Computed values

Calculations on trigonal GeSn$_2$ [P3m1] with HISS yield a volume per atom of 30 Å³ per atom.
Calculations on monoclinic HfPtSn$_2$S$_8$ [C2/m] with PBEsol yield a B$_0$ of 41 GPa.
Calculations on antifluorite K$_2$O with r2SCAN yield a lowest zone-center optical phonon frequency (negative if imaginary) of 156.1 cm^-1.
With PBEsol+U, we obtain for cubic MnTiF$_6$ [Fm-3m] (uniaxial strain ∥ [111]: -2%) a volume per atom of 15 Å³ per atom.
Calculations on monoclinic Ga$_4$As$_3$P [Cm] with HSE06 yield a calculated band gap E$_g$ of 1.6 eV. In experiments on Ga4As3P (alloy, F-43m), the band gap is 1.72 eV (film, photoluminescence).
Calculations on orthorhombic Y$_2$Au$_2$Ga [Cmmm] with LDA yield a lowest zone-center optical phonon frequency (negative if imaginary) of 69.48 cm^-1.
With HSE06, we obtain for Sr2LaAgF8 [I4/mmm] (on the lattice of Ca2LaAgF8) a calculated minimum direct band gap of 5.627 eV.
Calculations on hexagonal BaPdO$_3$ [P6$_3$mc] with PBEsol yield a CBM effective mass of 1.49 m0.
With r2SCAN, we obtain for tetragonal V$_4$FeNi [P4/mmm] (remark: doubtful) a lowest zone-center optical phonon frequency (negative if imaginary) of 137.1 cm^-1.
Calculations on B4PAs2Sb [R3m] (+1% biaxial strain in the (11-20) plane) with PBEsol yield a lowest zone-center optical phonon frequency (negative if imaginary) of 89.60 cm^-1.
Calculations on rhombohedral Mg$_3$ZnSTe$_3$ [R3m] with r2SCAN+D3(BJ)-ATM yield a lowest zone-center optical phonon frequency (negative if imaginary) of 60.13 cm^-1, an average electronic part of the relative permittivity of 5.326, a zero-frequency electronic refractive index (directional average) of 2.308 and an optical anisotropy Δn (n$_e$ − n$_o$) of -0.037.
With rev-vdW-DF2, we obtain for iron cobalt telluride (FeCoTe2) [P-3m1, No. 164] a DOS near E$_F$ (about ±0.4 eV) of 1.063 states/eV per atom.
With r2SCAN, we obtain for tetragonal YSc$_2$InN$_4$ [I-4m2] (under biaxial strain of -1.6% in the (001) plane) a unit-cell edge length a of 4.587 angstrom, a unit-cell parameter c of 9.401 angstrom, a density ρ of 5.870 g/cc, an average distance from each atom to its closest neighbor of 2.263 angstrom, a shortest Y nearest-neighbour distance of 2.297 angstrom and a longest center-to-vertex distance in the Y coordination polyhedron of 2.430 angstrom.
Calculations on rhombohedral InGaPSb [R3m] with vdW-DF-cx (remark: doubtful: it includes the strain energy of another functional's geometry) yield a formation enthalpy of -0.1 eV/atom.
With MACE-MPA-0 (machine-learned potential), we obtain for trigonal ZrMoNbN$_3$ [P3m1] an elastic stiffness c44 of 98.46 GPa, an isotropic Poisson ratio (VRH) of 0.376, a longitudinal sound speed in the polycrystalline material of 6.508 km s⁻¹, a polycrystalline transverse sound velocity of 2.903 km s⁻¹ and a Debye temperature from elastic constants of 433.0 K.
With PBEsol+DMFT, we obtain for SrNi2Al [R-3m] a largest long-lived d-shell local moment in the paramagnetic state of 0.059 μ_B, an instantaneous d-shell moment (maximum over sites) of 0.934 μ_B and a quasiparticle mass enhancement of 1.240.
Calculations on Ag2ZnAsS4 [I-42m] (on the lattice of Cu2ZnAsS4) with r2SCAN yield a DOS near E$_F$ (about ±0.2 eV) of 0.272 states/eV per atom.
Calculations on tetragonal Mg$_2$NbAg$_3$ [P4/mmm] with r2SCAN yield a formation enthalpy of 0.0 eV/atom.
With PBEsol, we obtain for Sr4AsBiO [I4mm] (on the lattice of Sr4PBiO) (remark: doubtful) an average electronic part of the relative permittivity of 8.924 and a zero-frequency electronic refractive index (directional average) of 2.987.
Calculations on orthorhombic MgGa2PbN4 (magnesium gallium lead nitride) [No. 25] (using the MgGa2SnN4 cell parameters) with HSE06 yield a calculated minimum direct band gap of 1.216 eV.
With SevenNet-0 (machine-learned potential), we obtain for cubic PbSe$_2$ [Pa-3] (+2.4% (111) biaxial strain, out-of-plane dimension fixed) (remark: without LO-TO splitting) a top zone-centre optical mode of 229 cm^-1.
With rSCAN, we obtain for Zr2Tl [I4/mmm] a formation enthalpy of -0.1 eV/atom.
Calculations on rhombohedral Hf$_2$GaAl$_3$ [R-3m] with r2SCAN yield a volume per atom of 17 Å³ per atom.
With PET-OMat-S (machine-learned potential), we obtain for tetragonal AuAg$_4$ [I4/m] (P = 5 GPa) a volume per atom of 17 Å³ per atom.